[WC] ZnPtF6 [R-3]: hole effective mass mh* harmonically averaged over directions = 3.334 m_e
[LDA+SOC] ordered GeSe0.5Te0.5, two-dimensional (2D) nanosheet, uniaxial ΔL/L0 = +2% along the in-plane direction orthogonal to a shortest lattice vector: electron band mass = 0.62 m_e
[GW (G₀W₀@PBE)] SrAs2O6 [P-31m]: calculated lowest direct bandgap = 6.494 eV
[PBE+U] Sr2TiMnO6 [P4/mmm] (remark: not the ground state): maximum site-projected spin moment = 2.923 μ_B
[MACE-MPA-0 (machine-learned potential)] Co3NiGe2 [Pm]: VRH shear modulus G = 73.45 GPa, modulus of elasticity (Hill average) = 195.6 GPa, Poisson's ratio (Hill) = 0.332, longitudinal acoustic velocity (polycrystalline average) = 5.674 km/s, polycrystalline shear wave velocity = 2.846 km/s, Debye temperature (elastic) = 419.6 K
[PBE] Ti4MoN5 [C2/m], (001) biaxial strain, ε = -3%: near-Fermi-level density of states (DOS, window half-width ≈ 0.2 eV) = 0.363 states/eV per atom
[PBE] SrHgAsBr [Pmm2]: electron band mass = 0.29 m_e
[rSCAN] BiFeO3 [P4mm] (remark: doubtful: it includes the strain energy of another functional's geometry): formation energy per atom = -1.52 eV atom⁻¹
[PBEsol] zinc-blende CdSe [F-43m]: volume = 28.2 Å^3/atom [experiment: CdSe (P63mc): volume = 28.05 Å³/atom (diffraction)]
[MACE-MPA-0 (machine-learned potential)] YbSi [Cmcm], under uniaxial strain of +0.8% in the [100] direction: volume = 22.8 Å^3/atom
[SevenNet-l3i5 (machine-learned potential)] Zn2SSe [P-4m2], -1.5% uniaxial strain along [100]: strain energy per atom = 1.126 meV atom⁻¹, uniaxial stress (tension positive) = -1.099 GPa
[LDA] Mo3NbS8 [P-6m2]: near-Fermi-level density of states (DOS, window half-width ≈ 0.4 eV) = 0.190 states/eV per atom
[rev-vdW-DF2] WMoSe2Te2 [P-6m2]: volume = 22.9 Å^3/atom
[PBE] Li2Ag4ZnPb [R-3m]: unit cell dimension a = 4.625 Å, c-axis lattice parameter = 23.28 Å, ρ_calc = 8.293 g/cm3, average nearest-neighbour interatomic distance = 2.734 Å, distance from zinc to the closest atom in its first coordination shell = 2.639 Å, longest Zn–X distance (X = first-shell neighbor) = 2.785 Å
[PBE] GeSi2 [C2/c], (001) biaxial strain, ε = -1.2%: volume = 21.1 Å^3/atom
[PBE] Co3TlN [Pm-3m], FM: near-Fermi-level density of states (DOS, window half-width ≈ 0.4 eV) = 0.881 states/eV per atom, spin polarisation near the Fermi level = -48.75 %, maximum site-projected spin moment = 0.940 μ_B